Simulation summary

According to PBE, Sc5FeSb9 (space group P4/n) has a net spin moment of 0.0 μ_B/atom.
According to PBEsol, NbVO4 (space group Pc, monoclinic) (biaxial ε_∥ = +1.6%, (001) plane) has a net spin moment of 0.3 μ_B/atom.
At the PBEsol level, CdMnPI (space group Cm) (-1% biaxial strain in the (001) plane) shows a net spin moment of 0.0 μ_B/atom.
According to PBEsol+U, LaFe3B4O12 (space group R32) (-0.75% biaxial strain in the (0001) plane) (remark: not the ground state) has a net spin moment of 0.8 μ_B/atom.
According to PBEsol, VMoN2 (space group P4/mmm, tetragonal) (at the lattice parameters of NbVN2) has a net spin moment of 0.1 μ_B/atom.
At the PBE level, Pt3Fe (space group P4/mmm, tetragonal) (ε_biax = +2.25% in the (001) plane, all other strains zero) shows a net spin moment of 0.0 μ_B/atom. In the lab, unstrained Pt3Fe (disordered, Fm-3m) shows a saturation moment per atom of 1 μB (disordered by plastic deformation, 24.9 at.% Fe).
According to rVV10, FePd (space group P-6m2) has a net spin moment of 1.6 μ_B/atom. In the lab, FePd (alloy, Fm-3m) shows a saturation moment per atom of 1.685 μB (magnetic induction).
According to MS2, MnPS3 (space group C2/m, monoclinic) has a net spin moment of 0.0 μ_B/atom.
At the PBE+U level, SnMnCrO6 (space group P42nm, tetragonal) shows a net spin moment of 0.6 μ_B/atom.
According to PBE+U, MnZnF5 (space group C2/c, monoclinic) has a net spin moment of 0.0 μ_B/atom.
At the LAK level, RhFeGe (space group P-62m, hexagonal) shows a net spin moment of 1.0 μ_B/atom.
According to r2SCAN, V5Rb2O13 (space group I4mm, tetragonal) has a net spin moment of 0.1 μ_B/atom.
According to PBEsol, Sn2Fe3Cr3 (space group P-6m2, hexagonal) has a net spin moment of 0.9 μ_B/atom.
At the PBE level, LaMn2Ag3 (space group P6/mmm) shows a net spin moment of 1.3 μ_B/atom.
According to HSE06, CrAlO3 (space group R3c, rhombohedral) has a net spin moment of 0.6 μ_B/atom.
At the HSE03 level, Mo2VCsO8 (space group P-3m1, trigonal) (at 4 gigapascals) shows a net spin moment of 0.2 μ_B/atom.
At the optB88-vdW level, VScBr6 (space group P-31m, trigonal) (+2% [1-100] uniaxial strain) shows a net spin moment of 0.2 μ_B/atom.
According to PBEsol, Al3LiGd (space group I4mm, tetragonal) has a net spin moment of 1.4 μ_B/atom.
According to HSE06, NiWO4 (space group P2/c) (-3.6% uniaxial strain along [001], other dimensions held) has a net spin moment of 0.3 μ_B/atom.
At the r2SCAN level, Cr2CaO4 spinel (FM) shows a net spin moment of 0.9 μ_B/atom.
According to r2SCAN, B2 CoTi (space group Pm-3m) has a net spin moment of 0.4 μ_B/atom.
At the LDA level, VCuCsN2 (space group P-4m2, tetragonal) (remark: doubtful) shows a net spin moment of 0.0 μ_B/atom.
According to HSE06, a 2D sheet of CrVCl6 (isotropic in-plane strain of +3%) has a net spin moment of 0.6 μ_B/atom.
According to PBE, GaV3 (space group Pm-3n, cubic) (at the lattice parameters of Nb3Ga) (remark: doubtful) has a net spin moment of 0.5 μ_B/atom.